{"compound": "CoC₂N₂S₂", "space_group": "C2/m, No. 12", "system": "pressure: 1 GPa", "experiment": "CoC2N2S2 (C2/m) at ambient pressure: volume = 16.55 Å³/atom (2 K, diffraction)", "method": "rVV10", "remark": "doubtful", "volume [Å³ per atom]": 15}
{"compound": "Fe₃Co₂", "space_group": "C2/m, No. 12", "method": "MACE-MPA-0 (machine-learned potential)", "formation energy [eV per atom]": 0.0}
{"compound": "Al₂BaO₄", "space_group": "C2, No. 5", "experiment": "Al2BaO4 (P63): formation enthalpy = -2326 kJ/mol", "method": "MS0", "formation energy [eV per atom]": -3.3}
{"compound": "PbZnSe2", "space_group": "Pmn21", "method": "LDA", "remark": "doubtful: it includes the strain energy of another functional's geometry", "formation energy [eV per atom]": -0.5}
{"compound": "K₂CN₂", "space_group": "C2/m, No. 12", "method": "HSE06", "calculated smallest direct gap [eV]": 4.460}
{"compound": "NbHfN₂", "space_group": "P3̄m1, No. 164", "system": "(2+2) SL", "method": "r²SCAN", "formation energy [eV per atom]": -1.6}
{"compound": "MoVN", "space_group": "P4/nmm, No. 129", "system": "cell parameters taken from NbMoN", "method": "AM05", "density of states within about 0.2 eV of the Fermi level [states/eV per atom]": 0.683}
{"compound": "ZnCu₂GeTe₄", "space_group": "I4̄2m, No. 121", "method": "GGA-PBEsol", "lowest optical phonon at the zone centre (negative if imaginary) [cm⁻¹]": 51.28}
{"compound": "ScTiFe4", "space_group": "F-43m", "method": "r²SCAN+rVV10", "remark": "doubtful", "volume [Å³ per atom]": 14}
{"compound": "Mo₂ZrTaP₄", "space_group": "Pmm2, No. 25", "system": "cell parameters taken from TaNbMo₂P₄", "method": "r²SCAN", "phonon-limited resistivity at 300 K [μΩ cm]": 32}
{"compound": "rocksalt TaC", "system": "+4.5% [110] uniaxial strain", "method": "LDA", "remark": "doubtful", "energy relative to the unstrained cell [meV/atom]": 31.07}
{"compound": "ZrTa2Rh9", "space_group": "P-3m1", "system": "-2% uniaxial strain along [11-20]", "method": "r²SCAN", "lowest optical phonon at the zone centre (negative if imaginary) [cm⁻¹]": 97.01}
{"compound": "OsCsF₆", "space_group": "R3̄m, No. 166", "method": "LDA+U", "magnetic moment [μB per atom]": 0.4}
{"compound": "PbBaBO₃Br", "space_group": "P3, No. 143", "system": "+2.4% isotropic strain within the (0001) plane", "method": "GGA-PBEsol", "static dielectric constant": 10}
{"compound": "Mo₂TiSe₆", "space_group": "P3m1, No. 156", "system": "-1% isotropic strain within the (0001) plane", "method": "r²SCAN+D3(BJ)", "calculated band gap [eV]": 0.0}
{"compound": "HfW2O8", "space_group": "P-3m1", "system": "-1.6% biaxial strain in the (0001) plane", "method": "rVV10", "energy relative to the unstrained cell [meV/atom]": 2.695, "mean in-plane stress, positive in tension [GPa]": -1.669}
{"compound": "GaSc₃O", "space_group": "Pm3̄m, No. 221", "method": "rev-vdW-DF2", "density of states within about 0.4 eV of the Fermi level [states/eV per atom]": 0.651}
{"compound": "Lu5ScWO12", "space_group": "P1", "method": "GGA-PBEsol", "volume [Å³ per atom]": 12}
{"compound": "BiTlO₄", "space_group": "Cmmm, No. 65", "method": "r²SCAN", "remark": "doubtful: the cells may differ in a second way, such as a distortion that only some of them made, so their differences needn't come from the stated change", "volume [Å³ per atom]": 14}
{"compound": "GaPdSrBa", "space_group": "R3m, No. 160", "method": "PET-MAD-S 1.6 (machine-learned potential)", "bulk modulus [GPa]": 24}
{"compound": "Hg₂CuBSe₄", "space_group": "I4̄, No. 82", "method": "HSE06", "calculated band gap [eV]": 0.8}
{"compound": "ordered In₀.₂₅Al₀.₇₅P₀.₇₅Sb₀.₂₅", "space_group": "Pmm2, No. 25", "system": "cell parameters taken from GaAl₃P₃Sb", "method": "GW (G₀W₀@r²SCAN)", "calculated smallest direct gap [eV]": 1.728}
{"compound": "BiLi₂SbSe₄", "space_group": "P2/m, No. 10", "method": "GW (G₀W₀@HSE06)", "calculated smallest direct gap [eV]": 1.497}
{"compound": "VAlBa₂O₆", "space_group": "Fm3̄m, No. 225", "method": "AM05", "formation energy [eV per atom]": -3.0}